Computed values

| crystal | symmetry | case | experimental value | theory | remark | result |
|---|---|---|---|---|---|---|
| NaAg2Te2 | #164 | - | - | r2SCAN | - | shear modulus 7 GPa; Young's modulus 18 GPa |
| W2Si2SeS7 | Pc | - | - | HSE06+D3 | - | volume 22.3 Å³/atom |
| NiV2O6 | C2/m | - | NiV2O6 (P-1): volume 10.88 Å³/atom (diffraction) | r2SCAN+U | - | volume 11.0 Å³/atom |
| ordered RhIn0.8Al0.2 | #65 | (010) surface plane | - | RPBE | - | adsorption energy of H by RPBE -0.21 eV |
| Ag2GeO3 (silver metagermanate) | #57 | - | - | HSE06 | - | computed least direct gap 1.63 eV |
| Ca2Ta2C3 | #12 | - | - | r2SCAN | - | energy of formation -0.31 eV/atom |
| PrRuSi | #129 | - | - | r2SCAN | - | bulk modulus 79 GPa |
| CdInAsS | #160 | - | - | r2SCAN+rVV10 | - | energy of the cheapest swap of two unlike atoms 0.66 eV |
| Y2Bi12PtRuO24 | #148 | - | - | r2SCAN | - | volume 16.6 Å³/atom |
| H6Si2C2O3 | #5 | - | - | r2SCAN+rVV10 | - | bulk modulus 13 GPa |
| LiReO3 | P2/c | (010) surface | - | r2SCAN | on (010), nearest to O and Re | barrier to splitting adsorbed NH3 in r2SCAN 1.18 eV; transition-state energy for splitting NH3 in r2SCAN -0.04 eV |
| 2H-aluminum monophosphide | - | Si substituting for P (SiP) | - | the study of a defect in HSE06 (with r2SCAN's lattice and size correction) | - | defect's donor level by HSE06, below the conduction-band bottom 2.60 eV; defect's acceptor level by HSE06, above the valence-band top 0.71 eV; defect's deepest level by HSE06, from the nearer band edge 0.71 eV |
| Sr3Sb2O | #189 | - | - | HSE06 with spin-orbit coupling | - | computed band gap 0.00 eV |
| SrRuO3 (monostrontium ruthenate) | #12 | - | - | r2SCAN | - | mean surface energy of the equilibrium shape 0.95 J/m²; share of the equilibrium shape on its main form of face 38 %; flatness of the equilibrium shape 1.03; elongation of the equilibrium shape 1.46; sphericity of the equilibrium shape 0.90; formation energy of a 5 nm particle -1.913 eV per atom |
| LiGdHg10Se4S8 | #7 | - | - | r2SCAN+rVV10 | the magnetic order is undecided | largest atomic moment 6.97 μB; magnetisation 0.13 T; lead of parallel spins over the best other order 0.0 meV per magnetic atom |
| FeSi (iron monosilicide) | #62 | - | - | r2SCAN | - | volume 12.0 Å³/atom |
| MgMnFeH6 | #216 | - | - | r2SCANh | - | largest atomic moment 4.17 μB; magnetisation 0.00 T; lead of parallel spins over the best other order -16 meV per magnetic atom |
| FeNb2O3 | #123 | - | - | PBEsol | - | bulk modulus 232 GPa |
| BaNd2PdO5 | #127 | (111) surface plane | - | r2SCAN+rVV10 | may be polar | surface energy 1.70 J/m2 |
| Li3InV2O8 | #146 | - | - | r2SCAN | - | volume 12.9 Å³/atom |
| sanmartinite (zinc tungsten oxide) | - | - | - | HSE06 | - | computed band gap 4.41 eV |
| Li4Lu5Zr10N20 | #12 | - | - | PBEsol | - | volume 12.3 Å³/atom |
| V5S8 (pentavanadium octasulfide) | #10 | - | - | HSE06 | - | computed band gap 0.00 eV |
| Y2ScIrS6 | #14 | - | - | r2SCAN | - | shear modulus 45 GPa; Young's modulus 116 GPa |